Simulation summary

| Crystal | Space group | Case | Theory | Remark | Result | experimental value |
|---|---|---|---|---|---|---|
| BaAgZnGa$_{2}$ | I-4m2 | - | PET-MAD-S 1.6 (machine-learned potential) | - | average volume per atom 22.5 Å3/atom | - |
| Hf$_{5}$Pt$_{3}$ | P-4m2 | +3% [001] uniaxial strain | LDA | - | N(E) within ~0.2 eV of E$_{F}$ 0.709 states/eV per atom; elastic strain energy 14.95 meV atom⁻¹; σ$_{uniaxial}$ (tensile > 0) 8.703 GPa | - |
| L21 MnFe$_{2}$Ge | - | - | HLE17 | - | net magnetic moment μ 1.83 Bohr magnetons per atom | MnFe2Ge (alloy, P63/mmc): saturation moment per atom = 1.375 μB (saturation magnetization) |
| BaAg2Sb4 | Fddd | - | r2SCAN | doubtful: it relaxed to a cell whose proportions differ from the given one's by over 8% | N(E) within ~0.4 eV of E$_{F}$ 0.108 states/eV per atom | - |
| YInGaAlP$_{4}$ | Pm | - | PET-OMAD-S (machine-learned potential) | - | average volume per atom 23.8 Å3/atom | - |
| ordered Mg$_{0.2}$Zn$_{0.8}$O | I-4 | - | LDA | - | m$_{e}$* 0.21 m0 | - |
| RhGaS | Pmn2$_{1}$ | +1% [010] uniaxial strain | r2SCAN | - | theoretical E$_{g}$ (direct) 0.692 eV | - |
| Ta$_{2}$WO$_{8}$ | Cm | - | r2SCAN | - | average volume per atom 13.8 Å3/atom | - |
| W4S7Se | Cm | - | HSE06+D3(BJ) | - | average volume per atom 17.0 Å3/atom | - |
| Au2ZnGeTe2Se2 | P1 | - | PET-MAD-S 1.6 (machine-learned potential) | without LO-TO splitting | maximum zone-center phonon frequency (no LO-TO splitting) 256 1/cm | - |
| Lu$_{2}$Mg | P6$_{3}$/mmc | - | SevenNet-0 (machine-learned potential) | - | bulk modulus 47 GPa | - |
| ordered Ga$_{0.5}$Al$_{0.5}$BN$_{2}$ | Amm2 | - | rMGGAC | - | m$_{e}$* 0.47 m0 | - |
| Mn$_{3}$ZnN antiperovskite | - | - | PBEsol | doubtful: two programs disagree under PBEsol | N(E) within ~0.4 eV of E$_{F}$ 0.913 states/eV per atom; largest atomic spin magnetic moment 1.172 μ_B | ordered moment = 0.617 μB (cubic, for Mn, 4.2 K, Mn I site) |
| NbNiGe | P6$_{3}$mc | at the lattice parameters of ZrNiGe | HSE06 | - | theoretical E$_{gap}$ 0.00 eV | - |
| BaLaFeO4 | I4mm | - | optB88-vdW | doubtful: the result may owe much to the strain of another method's geometry | net magnetic moment μ 0.52 Bohr magnetons per atom | - |
| TaFeNiGa | I-4m2 | - | r2SCAN | - | net magnetic moment μ 0.49 Bohr magnetons per atom | - |
| ordered Hg$_{0.2}$Cd$_{0.8}$S$_{0.2}$Te$_{0.8}$ | R3m | biaxially strained by +1.6% in the (0001) plane, cell otherwise fixed | HSE06 | - | theoretical E$_{g}$ (direct) 0.707 eV; elastic strain energy 5.005 meV atom⁻¹; average in-plane stress (tensile positive) 1.456 GPa | - |
| InPd | P6$_{3}$/mmc | - | HSE06 | - | N(E) within ~0.2 eV of E$_{F}$ 0.306 states/eV per atom; mean Fermi velocity ⟨v$_{F}$⟩ 10.16 10⁵ m/s | - |
| Ba$_{2}$PdH$_{4}$ | I4/mmm | - | LDA | - | theoretical E$_{g}$ (direct) 1.658 eV | - |
| BAl2As2Sb | Pm | - | HSE06 | - | formation energy from the elements -0.24 eV per atom | - |
| ordered Hg$_{0.2}$Zn$_{0.8}$Se$_{0.6}$Te$_{0.4}$ | R3m | - | Stillinger-Weber (force field) | - | minimum optical phonon frequency ω$_{min}$ at the Γ point (imaginary modes negative) 30.71 1/cm | - |
| YScInN$_{3}$ | P3m1 | - | LAK | - | m$_{e}$* 0.51 m0 | - |
| WPt8 | I4/mmm | - | PBEsol | - | average volume per atom 15.0 Å3/atom | - |
| TiAgZnSn | P4mm | - | PBEsol | - | ρλ along the c-axis 32.21 10⁻¹⁶ Ω m² | - |
| PdPtAgGa | I4/mmm | -1% biaxial strain in the (001) plane | r2SCAN | - | minimum optical phonon frequency ω$_{min}$ at the Γ point (imaginary modes negative) 78.36 1/cm | - |
| Mg$_{2}$AuIn | Fm-3m | - | MACE-MPA-0 (machine-learned potential) | - | average volume per atom 20.1 Å3/atom | - |
| ScIn$_{2}$N$_{3}$ | P-3m1 | (0001) plane strained biaxially by -0.75% | PBEsol | - | minimum optical phonon frequency ω$_{min}$ at the Γ point (imaginary modes negative) 109.0 1/cm | - |
| Fr$_{2}$NaTl$_{3}$Cl$_{6}$ | Amm2 | - | r2SCAN | without LO-TO splitting | maximum zone-center phonon frequency (no LO-TO splitting) 209 1/cm | - |
| NaTlS2 | P-6m2 | - | PET-OMat-S (machine-learned potential) | - | formation energy from the elements -0.47 eV per atom | - |
| Pt$_{3}$Ru$_{3}$GeSi$_{2}$ | P-62m | - | PET-OMAD-S (machine-learned potential) | - | elastic modulus C$_{44}$ 65.69 GPa; Voigt-Reuss-Hill Poisson ratio ν$_{VRH}$ 0.433 | - |
| HfFeNiSi$_{2}$ | I-4m2 | -1.6% [001] uniaxial strain | PBEsol | - | average volume per atom 13.1 Å3/atom | - |
| Cs$_{3}$TaS$_{2}$Po$_{2}$ | Fmm2 | - | PBEsol | without LO-TO splitting | maximum zone-center phonon frequency (no LO-TO splitting) 433 1/cm | - |